{"formula": "tetragonal SrC2", "sg": "I4/mmm", "case": "under biaxial strain of +1% in the (100) plane", "xc": "DFT (LDA)", "calculated lowest direct bandgap [eV]": 2.176}
{"formula": "SrCaHf2N4", "sg": "P4mm", "xc": "r2SCAN+D3(BJ)", "calculated lowest direct bandgap [eV]": 2.058}
{"formula": "Al2BAs3", "sg": "P3m1", "case": "under 1.5 GPa", "xc": "PBEsol+D3(BJ)", "calculated lowest direct bandgap [eV]": 0.477}
{"formula": "CsRbLi2S2", "sg": "P4mm", "xc": "DD-RSH-CAM", "calculated lowest direct bandgap [eV]": 4.632}
{"formula": "WMo2Se2Te4", "sg": "P-6m2", "xc": "DFT-HSE06", "calculated lowest direct bandgap [eV]": 0.946}
{"formula": "KTaO3", "sg": "Pm-3m", "case": "under biaxial strain of -0.75% in the (110) plane", "xc": "DD-r2SCANH", "calculated lowest direct bandgap [eV]": 4.638, "observed": "unstrained KTaO3 (Pm-3m): smallest direct gap = 4.35 eV (single crystal, spectroscopic ellipsometry)"}
{"formula": "BaMgO2", "sg": "Pnma", "xc": "r2SCAN+rVV10", "calculated lowest direct bandgap [eV]": 3.872}
{"formula": "Ag2SbAlSe4", "sg": "I-4", "xc": "BEEF-vdW", "calculated lowest direct bandgap [eV]": 1.445}
{"formula": "AlB4N4P", "sg": "R3m", "case": "+2.4% [11-20]/[1-100] shear strain", "xc": "DFT-HSE06", "remark": "doubtful", "calculated lowest direct bandgap [eV]": 2.123}
{"formula": "Ag2TeI4", "sg": "I4/m", "case": "+1.6% biaxial strain parallel to (100), zero out-of-plane strain", "xc": "SOGGA11-X", "calculated lowest direct bandgap [eV]": 4.054}
{"formula": "Rb2TiCl6", "sg": "P-3m1", "xc": "evGW0@r2SCAN", "calculated lowest direct bandgap [eV]": 5.434}
{"formula": "InAlTe3", "sg": "P21/m", "case": "lattice parameters set to BiAlTe3 values", "xc": "DFT-HSE06", "calculated lowest direct bandgap [eV]": 1.323}